| crystal | symmetry | case | method | remark | result | experimental value |
|---|---|---|---|---|---|---|
| TaWNb$_2$Si$_4$P$_4$ | I4mm | - | vdW-DF2 | - | density of electronic states g(E) within roughly 0.4 eV on either side of the Fermi level 0.269 states/eV per atom | - |
| Tl$_2$LiTiCl$_6$ | P-3m1 | cell parameters taken from K$_2$LiTiCl$_6$ | DFT-HSE06 | - | mean distance to the closest neighbouring atom 2.618 angstrom; average Tl-site bond length (9 nearest neighbors) 3.475 angstrom | - |
| Pb4Fe3O8Br | P4/mmm | at 3 GPa | DFT-r2SCAN | - | lattice constant a 3.903 angstrom; c 15.44 angstrom; crystallographic density D$_x$ 8.502 g/cm3; mean distance to the closest neighbouring atom 2.174 angstrom; average Br-site bond length (22 nearest neighbors) 3.674 angstrom | Pb4Fe3O8Br (P4/mmm) at ambient pressure: a = 3.914, c = 15.509 Å (10 K, neutron powder diffraction) |
| hexagonal Gd2O3 | P-3m1 | - | DFT-PBEsol | - | magnetization M 2.80 Bohr magnetons per atom | - |
| ZrB12 | Fm-3m | -1.2% biaxial strain in the (111) plane | DFT-r2SCAN | without LO-TO splitting | highest phonon wavenumber at q = 0 (without LO–TO splitting) 1137 cm⁻¹ | unstrained ZrB12 (Fm-3m): highest zone-centre phonon = 1090 cm⁻¹ (single crystal, polarised Raman scattering) |
| BaAs | P-6m2 | cell parameters taken from BaSb | DFT-HSE06 | - | calculated electronic band gap 0.52 eV | - |
| Ni$_2$AuAl | P4/mmm | - | MACE-MPA-0 (machine-learned potential) | - | atomic volume 13.1 Å^3/atom | - |
| GaS | R-3m | +1% biaxial strain in the (10-10) plane | HSE06+D3 | - | calculated electronic band gap 2.58 eV | GaS (3-layer polytype, R-3m): band gap = 2.55 eV (film, room-temperature photoluminescence) |
| Y$_2$CoCuO$_6$ | R-3 | - | DFT-r2SCAN | doubtful | largest on-site spin moment 0.803 Bohr magnetons | - |
| InGa$_7$Se$_7$S | P3m1 | - | DFT (LDA) | - | calculated E$_g$^dir 0.682 eV | - |
| IrPt$_2$Cu$_3$ | Pmmm | - | HSE12s | - | atomic volume 13.5 Å^3/atom | - |
| Sc$_6$S$_2$Se$_2$Te$_5$ | C2/m | - | r2SCAN+D3(BJ) | - | crystallographic density D$_x$ 4.609 g/cm3; mean distance to the closest neighbouring atom 2.687 angstrom; lattice constant a 20.58 angstrom; b 3.964 angstrom; c 10.31 angstrom; lattice angle β of the conventional cell 104.5 degrees | - |
| K$_2$HgGeSe$_4$ | I-42m | - | DFT (LDA) | - | formation enthalpy -0.72 eV/atom | - |
| delta3-molybdenum mononitride | - | - | DFT-PBEsol | - | bulk elastic modulus 366 GPa | bulk modulus = 360 GPa (polycrystal, ultrasonic velocities) |
| Ca$_2$Ir$_2$Al | Immm | - | DFT (LDA) | - | density of electronic states g(E) within roughly 0.2 eV on either side of the Fermi level 0.429 states/eV per atom | - |
| Os2Al3Ga | C2 | - | vdW-DF3-opt1 | - | formation enthalpy -0.44 eV/atom | - |
| Pt$_2$Si (diplatinum silicide) | P-62m | +6.75% [1-100]/[0001] shear strain | PET-OMat-S (machine-learned potential) | - | strain energy 15.69 meV per atom; shearing stress (τ) 4.856 GPa | - |
| TlGaF$_6$ | R-3 | under biaxial strain of -1.5% in the (0001) plane | optB88-vdW | doubtful | reciprocal of the direction-averaged inverse hole effective mass 3.089 m₀ | - |
| ReO3-type titanium(III) fluoride | - | - | SOGGA | - | atomic volume 14.8 Å^3/atom | TiF3 (R-3c): volume = 14.53 Å³/atom (diffraction) |
| CTe2 | P42/mnm | - | r2SCAN+rVV10 | - | atomic volume 35.7 Å^3/atom | - |
| Cu$_4$Zr$_2$Te$_5$S | Cm | +4.5% biaxial strain in (001), no Poisson relaxation | DFT-PBEsol | - | strain energy 33.64 meV per atom; ⟨σ$_∥$⟩ (tension positive) 4.756 GPa | - |
| AlGa$_3$S$_4$Br$_4$ | Cm | - | EV93 | - | calculated electronic band gap 2.81 eV | - |
| BaIrPtO6 | P312 | +0.5% biaxial strain in the (0001) plane | M06-SX | - | calculated electronic band gap 1.47 eV | - |
| C$_{12}$H$_{10}$Cl$_2$ZnN$_2$O$_4$ | P-1 | - | rVV10 | - | bulk elastic modulus 22 GPa | - |